Simulation summary

Compound & Symmetry & System & expt. & Functional & Remark & Result \\
\hline
Cd2SeTe & P3m1 & under 8 GPa & - & PET-OMAD-S (machine-learned potential) & without LO-TO splitting & highest phonon wavenumber at q = 0 (without LO–TO splitting) 219 cm^-1 \\
cubic TiC & - & under 7.5 GPa & - & DFT (PBEsol) & - & mean density of states in a window of roughly ±0.2 eV centred on EF 0.147 states/eV per atom; orientationally averaged unscreened plasma frequency 3.604 eV; directionally averaged resistivity–mean free path product 23.78 10⁻¹⁶ Ω m² \\
InGa3TeSe3 & P3m1 & (0001) biaxial strain, ε∥ = +3%, ε⊥ = 0 & - & PBE+D3(BJ) & - & strain energy 12.97 meV per atom; avg. in-plane stress (+ = tension) 2.493 GPa \\
InGaPAs & P-4m2 & - & - & DFT-LDA & - & directional harmonic mean hole mass ⟨1/mh*⟩⁻¹ 0.067 mₑ \\
MgCuO2 & Cmme & - & - & DFT (r2SCAN) & - & formation energy -1.86 eV atom⁻¹ \\
Ta2Te3Se & P3m1 & - & - & DFT-LDA & - & N(EF) 0.840 states/eV per atom \\
β-NiZn & Pm-3m & -2.4% [001] uniaxial strain & - & MACE-MPA-0 (machine-learned potential) & - & lowest optical-branch frequency at the BZ center (negative for an imaginary mode) 209.2 cm^-1 \\
PbCdTe2 & P3m1 & under 0.5 GPa & - & DFT (PBE) & - & calculated lowest direct band-gap energy E_dir 1.408 eV \\
SnSi2O6 & C2 & +0.75% biaxial strain in the (001) plane & - & DFT (PBEsol) & - & cell parameter a 9.251 Å; cell parameter along the b axis 4.902 Å; cell length c 5.666 Å; mass per unit volume 3.502 g/cm^3; ⟨dNN⟩ 1.669 Å; smallest first-neighbour distance of oxygen 1.631 Å \\
Sr2PbTiO6 & P4mm & +4.5% shear deformation between [110] and [001] & - & hybrid DFT (HSE06) & - & calculated energy band gap 1.91 eV \\
KCu3O2 & R-3m & - & - & DFT (PBE) & - & calculated lowest direct band-gap energy E_dir 1.397 eV \\
cubic HfO2 & Fm-3m & - & - & DFT (r2SCAN) & - & ΔE (vs. P21/c phase) 81.21 meV per atom \\
t-ZrO2 & - & under 5 GPa & ZrO2 (tetragonal, P42/nmc): smallest direct gap = 5.87 eV (film, nanostructure, 5 nm layers in Al2O3 nanolaminate, Al2O3 absorption subtracted, optical transmission and reflection) & HSE06@PBE & - & calculated lowest direct band-gap energy E_dir 6.265 eV \\
NiSO4 & Cmcm & - & - & PBE+U & - & magnetic moment 0.00 μB/atom \\
PbCl2 & - & isolated sheet, +1% uniaxial strain along the shortest lattice vector & - & hybrid DFT (HSE06) & - & calculated lowest direct band-gap energy E_dir 4.747 eV \\
Ni3Au2Cd3 & Pmmm & +0.8% biaxial strain in the (001) plane & - & DFT (PBE) & without LO-TO splitting & highest phonon wavenumber at q = 0 (without LO–TO splitting) 186 cm^-1 \\
NiPd & R-3m & - & - & DFT (r2SCAN) & - & magnetic moment 0.56 μB/atom \\
BiSb3Se6 & - & isolated sheet & - & DFT (PBE) & - & electron affinity 5.00 eV \\
NdMn2Si2 & I4/mmm & -2% uniaxial strain along [001] & unstrained NdMn2Si2 (ThCr2Si2 type, I4/mmm): saturation moment per atom = 1.03 μB (powder, 4.2 K, at 20 kOe, Faraday method) & DFT (r2SCAN) & - & magnetic moment 1.46 μB/atom \\
triclinic NiV2O6 & - & +2% [001] uniaxial strain & - & PBEsol0 & - & highest spin moment of any atom 1.643 Bohr magnetons \\
CdSeMoO6 & - & isolated sheet & - & DFT (PBEsol) & - & electron affinity 5.12 eV \\
Ag2Se & I4/mmm & - & Ag2Se (P212121): volume = 19.80 Å³/atom (diffraction) & PET-OMat-S (machine-learned potential) & - & mean atomic volume 22.3 Å³ per atom \\
Cr3GaO & Pm-3m & - & - & PW91 & - & mean density of states in a window of roughly ±0.2 eV centred on EF 0.930 states/eV per atom \\
BaCaNb2O6 & P4/mmm & - & - & MACE-MPA-0 (machine-learned potential) & - & mean atomic volume 13.7 Å³ per atom \\
In2Al3P4As & R3m & on the lattice of Ga2Al3P4As & - & DFT (PBEsol) & - & calculated lowest direct band-gap energy E_dir 2.034 eV \\
HfNbTi2Si4 & Pmmm & ε_biax = -0.8% in the (100) plane & - & PET-OMat-S (machine-learned potential) & - & mean atomic volume 15.7 Å³ per atom \\
Pb3Ge7 & Cm & - & - & PET-MAD-S 1.6 (machine-learned potential) & without LO-TO splitting & highest phonon wavenumber at q = 0 (without LO–TO splitting) 260 cm^-1 \\
NiAs-type CuSn & P63/mmc & - & - & DFT (PBEsol) & - & calculated energy band gap 0.00 eV \\
Cd3SnTe4 & P4/mmm & - & - & PET-OMAD-S (machine-learned potential) & - & mean atomic volume 27.9 Å³ per atom \\
B1 NaBr & - & +3% [001] uniaxial strain & - & SevenNet-0 (machine-learned potential) & - & lowest optical-branch frequency at the BZ center (negative for an imaginary mode) 86.83 cm^-1 \\
Fe5Co3B4 & Cm & ε_biax = -0.8% in the (010) plane & - & MACE-MPA-0 (machine-learned potential) & - & mean atomic volume 8.8 Å³ per atom \\
FeCoPt & C2/m & +2% biaxial strain in the (100) plane & - & DFT (PBEsol) & doubtful & strain energy 11.63 meV per atom \\